{"formula": "AgI", "sg": "P42/mmc", "xc": "DFT-r2SCAN", "mean atomic volume [A^3/atom]": 36.2, "observed": "AgI (P6mm): volume 34.45 Å³/atom (diffraction)"}
{"formula": "Ti₂FeSi₂", "sg": "P4/mbm, #127", "xc": "DFT-r2SCAN", "mean atomic volume [A^3/atom]": 14.0}
{"formula": "As₅Te₇I", "sg": "Cm, #8", "xc": "r2SCAN+D3", "mean atomic volume [A^3/atom]": 30.4}
{"formula": "BaFeO₃", "sg": "R3m, #160", "xc": "DFT-r2SCAN", "mean atomic volume [A^3/atom]": 13.0, "observed": "volume 13.08 Å³/atom (293 K, diffraction)"}
{"formula": "FeS₁₆", "sg": "P4̄, #81", "xc": "DFT-PBE", "mean atomic volume [A^3/atom]": 57.8}
{"formula": "Li₂ZnS₂", "sg": "P4̄m2, #115", "xc": "r2SCAN+rVV10", "mean atomic volume [A^3/atom]": 17.5}
{"formula": "PrCuOSe", "sg": "P4/nmm, #129", "xc": "DFT-PBE", "mean atomic volume [A^3/atom]": 18.2}
{"formula": "Cs₃CoFeO₅", "sg": "Pm, #6", "xc": "r2SCAN+U", "mean atomic volume [A^3/atom]": 21.8}
{"formula": "RbLu2OF5", "sg": "I-4m2", "xc": "DFT-r2SCAN", "mean atomic volume [A^3/atom]": 14.6}
{"formula": "K₃BeH₅", "sg": "P6₃mc, #186", "xc": "r2SCAN+rVV10", "mean atomic volume [A^3/atom]": 15.8}
{"formula": "Y(OH)Se·H2O", "sg": "Pma2", "xc": "r2SCAN+rVV10", "mean atomic volume [A^3/atom]": 11.7}
{"formula": "Cr₂VWO₈", "sg": "Imm2, #44", "xc": "r2SCAN+U", "mean atomic volume [A^3/atom]": 10.3}